First-principles data

BS in C2/m, (201̄) face by r²SCAN+rVV10 => E_vac − E_VBM 5.73 eV
Cu3Ti-type Cu₃Sn by r²SCAN, at 300 K with vibrations => mean atomic volume at room temperature (r²SCAN, lattice vibrations included) 14.29 Å³ per atom [experiment: volume 14.05 Å³/atom (diffraction)]
RbBiO₃ in R3̄ by r2SCAN meta-GGA => incompressibility 59 GPa
Fe₂CoNi₈ in C2/m by r2SCAN meta-GGA => density 9.00 g/cm^3, formation energy with respect to competing phases 33 meV per atom, cohesive energy 4.71 eV per atom, DOS at the Fermi level 0.80 per eV per atom
Ag₂AuSb in I4/mmm by r2SCAN meta-GGA => modulus of rigidity 12 GPa, E-modulus 35 GPa
Li₃Se₄ in P1̄ by Meep, on r²SCAN+rVV10 with the gap of HSE06 => WGP extinction ratio at 193 nm 34.7 dB, wire-grid polarizer transmittance at 193 nm 30 %
TlCuSe₄ in Pna2₁ by r²SCAN+rVV10 => κL along a at room temperature (BTE, r2SCAN) 0.25 W/m-K, b-axis κl at room temperature obtained by solving the BTE with the r²SCAN functional 0.21 W/m-K, c-axis lattice thermal conductivity at room temperature from the Boltzmann transport equation with r2SCAN 0.50 W/m-K, phonon mean free path at which the normalized cumulative κL reaches 0.5 (BTE with r2SCAN, T = 300 K) 3.5 nm, r2SCAN-BTE orientationally averaged lattice thermal conductivity at room temperature in the isotopically pure limit 0.32 W/m-K, four-phonon scattering fraction for heat-carrying modes at room temperature from the Boltzmann transport equation with r2SCAN 14.0 %
Re₂B in C2/m by r2SCAN meta-GGA => net magnetic moment μ 0.00 μB/atom
SrZn2P2 in P-3m1 by r2SCAN meta-GGA => density 4.55 g/cm^3, formation energy with respect to competing phases -98 meV per atom, cohesive energy 3.14 eV per atom
PtVB₅As₂P₄O₂₆ in P2 by r2SCAN meta-GGA => incompressibility 52 GPa
BeB₂ in P6₃mc by r2SCAN meta-GGA => net magnetic moment μ 0.00 μB/atom
InSi₂P in Pmn2₁ by r²SCAN+rVV10 => net magnetic moment μ 0.00 μB/atom
Ge₄O₃S₅ in P2 by r2SCAN meta-GGA => net magnetic moment μ 0.00 μB/atom
Na₂MnTiS₄ in P2/m by r2SCAN meta-GGA => density 3.06 g/cm^3, formation energy with respect to competing phases 8 meV per atom, cohesive energy 4.14 eV per atom, DOS at the Fermi level 0.17 per eV per atom
Ti₃SnO₈ in Immm by a calculation of effective masses (r²SCAN on HSE06's structure, without spin-orbit coupling) => energy separation between the highest and second-highest valence bands at the VBM k-point 0.55 eV
CaAuTiNbO₆ in R3 by r2SCAN meta-GGA => net magnetic moment μ 0.00 μB/atom
LaC₂ in Immm by r²SCAN, at 300 K with vibrations => mean atomic volume at room temperature (r²SCAN, lattice vibrations included) 16.58 Å³ per atom [experiment: LaC2 (I4/mmm): volume 16.95 Å³/atom (diffraction)]
Mn₂TiO₆ in P3̄1m by r²SCAN+U => maximum on-site magnetic moment 2.53 μ_B, saturation magnetisation μ_0M_s 0.00 T, energy of the lowest non-ferromagnetic order relative to the ferromagnetic state -6 meV per magnetic atom
Ni₂RhIr₂ in Immm by r2SCAN meta-GGA => width of the hyperbolic energy window 0.00 eV, chroma C* 2, CIELAB L* 89, a* (+ red, − green) 0.00, color coordinate b* 2, smallest eigenvalue of the plasma frequency tensor 4.65 eV
LuPtSn in F-43m, (331) surface by r2SCAN meta-GGA => E_surf 1.32 J/m2
GaAs by HSE06, on the structure from HSEsol => optical dielectric constant ε∞ calculated with HSE06 10.60 [experiment: electronic permittivity 10.9 (300 K)]
spinel ZnGa₂O₄, (100) face by r2SCAN meta-GGA => E_surf 1.38 J/m2
Zn2Sn2SbAs3 in C2 by r²SCAN+rVV10 => κL along a at room temperature (BTE, r2SCAN) 13.38 W/m-K, b-axis κl at room temperature obtained by solving the BTE with the r²SCAN functional 12.46 W/m-K, c-axis lattice thermal conductivity at room temperature from the Boltzmann transport equation with r2SCAN 13.37 W/m-K, phonon mean free path at which the normalized cumulative κL reaches 0.5 (BTE with r2SCAN, T = 300 K) 216.8 nm, r2SCAN-BTE orientationally averaged lattice thermal conductivity at room temperature in the isotopically pure limit 13.32 W/m-K, four-phonon scattering fraction for heat-carrying modes at room temperature from the Boltzmann transport equation with r2SCAN 10.8 %
Nb2SiTe4 in C2/c, no spin by r²SCAN+rVV10 => mean atomic volume 26.1 Å³ per atom